According to r²SCAN+rVV10, MgCd3SSe3 (space group P3m1) has a calculated smallest direct gap of 1.495 eV.
At the PBEsol+DMFT level, PbRu2S6 (space group P-31m) shows a largest lasting moment of a d shell in the paramagnet of 0.000 μB and a largest instantaneous moment of a d shell of 1.390 μB.
At the MACE-MPA-0+D3(BJ) (machine-learned potential) level, SnIBr2 (space group C2/m) ((001)-plane biaxial strain: -1%) shows an energy relative to the unstrained cell of 0.527 meV/atom and a mean in-plane stress, positive in tension of -0.206 GPa.
At the HSE06 hybrid DFT level, YSiNO2 (space group Imma) shows a volume of 9.4 Å³/atom. In the lab, YSiNO2 (Cmcm) shows a volume of 12.95 Å³/atom (diffraction).
At the rev-vdW-DF2 level, Mn2Cl2BrI (space group Cm) (parallel spin alignment) shows a lattice constant a of 6.641 Å, a lattice constant b of 3.834 Å, a lattice constant c of 12.44 Å, a density of 4.132 g/cm³ and a mean distance to the nearest neighbour of 2.633 Å.
At the rSCAN level, CdHg3Mg4S2Se6 (space group Cm) shows a calculated band gap of 0.69 eV.
According to r²SCAN+SOC, Pd2CuSn (space group Pmmm) (at 4 GPa) has a volume of 15.0 Å³/atom.
According to BLYP, MoPt4Ni3 (space group I4/mmm) has a density of states within about 0.2 eV of the Fermi level of 1.320 states/eV per atom.
According to PET-MAD-S 1.6+D3(BJ) (machine-learned potential), CuCd2GaS4 (space group I-42m) (remark: without LO-TO splitting) has a top optical phonon of 334 cm-1.
According to DD-r²SCANH, BaTeF6 (space group C2) has a calculated smallest direct gap of 8.259 eV.
At the TM level, WNi7 (space group Fm-3m) shows a net moment of 0.20 μB/atom.
According to GGA-PBEsol, TaPt6Sn (space group P4/mmm) (remark: without LO-TO splitting) has a top optical phonon of 177 cm-1.
At the r2SCAN meta-GGA level, In2B2PSb3 (space group R3m) shows a volume of 23.5 Å³/atom.
At the rMS-RPBEl level, MnAl12 (space group Im-3) (-1.5% biaxial strain in the (001) plane) shows a density of states within about 0.4 eV of the Fermi level of 0.275 states/eV per atom, an energy relative to the unstrained cell of 5.299 meV/atom and a mean in-plane stress, positive in tension of -3.506 GPa.
According to SevenNet-0 (machine-learned potential), LiSc2OsO6 (space group P21/c) has a bulk modulus of 86 GPa.
At the rev-vdW-DF2 level, LuFeNO (space group P4/mmm) (90° spin spiral) shows a density of states within about 0.4 eV of the Fermi level of 0.639 states/eV per atom, a largest spin moment on one atom of 3.327 μB and an energy relative to the parallel start of -13.42 meV per Fe atom.